DFT-r2SCAN gives L12 NbZn3 an atomic volume of 14.9 Å3/atom. When it is measured, the volume is 15.22 Å³/atom (diffraction).
SevenNet-l3i5+D3(BJ) (machine-learned potential) gives trigonal In4TeSe2S (space group P3m1) (under uniaxial strain of -2.4% in the [1-100] direction) an E_strained − E_unstrained of 2.074 meV atom⁻¹ and a uniaxial stress (tension positive) of -0.889 GPa.
DFT-PBEsol gives a sheet of HfZr2S6 (+1.5% uniaxial strain in its plane, at right angles to a shortest lattice vector) a unit-cell edge length a of 3.611 angstrom, a unit cell dimension b of 19.08 angstrom, an average nearest-neighbor distance of 2.540 angstrom, an out-of-plane distance between the outermost atoms of 2.888 angstrom, a shortest Hf–X distance (X in the first shell) of 2.531 angstrom and a maximum distance from Hf to its first-shell neighbors of 2.536 angstrom.
DFT-PBEsol predicts that trigonal PbSi3C2Ge2 (space group P3m1) (remark: without LO-TO splitting) has a highest phonon wavenumber at q = 0 (without LO–TO splitting) of 715 1/cm.
DFT-PBE predicts that trigonal ordered Ga0.125Al0.875N (space group P3m1) (-2.25% equibiaxial strain in (0001)) has an atomic volume of 10.4 Å3/atom.
DFT-PBE predicts that a sheet of Pb2Si4As3P3 has an average nearest-neighbor distance of 2.390 angstrom, an out-of-plane distance between the outermost atoms of 5.093 angstrom, a unit-cell edge length a of 3.769 angstrom, a unit cell dimension b of 22.63 angstrom and a mean Pb-site bond distance (CN = 4) of 2.658 angstrom.
DFT (LDA) gives orthorhombic FeNi2 (space group Cmcm) (remark: doubtful: it includes the strain energy of another functional's geometry) an energy relative to the ordered I4/mmm structure of -17.23 meV atom⁻¹.
DFT (LDA) gives alpha-Ti2O3 (under uniaxial strain of -0.5% in the [11-20] direction) (remark: doubtful) an electronic density of states near the Fermi level (within about 0.2 eV) of 0.436 states/eV per atom.
PET-OMat-S (machine-learned potential) predicts that monoclinic In2GaPAs2 (space group Cm) has an E_f of -0.26 eV atom⁻¹.
DFT-PBE predicts that cubic CaMg7Ge4 (space group P-43m) has a calculated direct band gap of 0.443 eV.
DFT-PBE predicts that tetragonal InCuH2O2 (space group P-4m2) (under an applied pressure of 6 GPa) has a calculated bandgap of 0.00 eV.
SevenNet-l3i5 (machine-learned potential) predicts that MgCdZn2O4 (space group Pm) (+4.5% shear strain between [100] and [010]) has an E_strained − E_unstrained of 2.642 meV atom⁻¹ and a tangential stress of 1.399 GPa.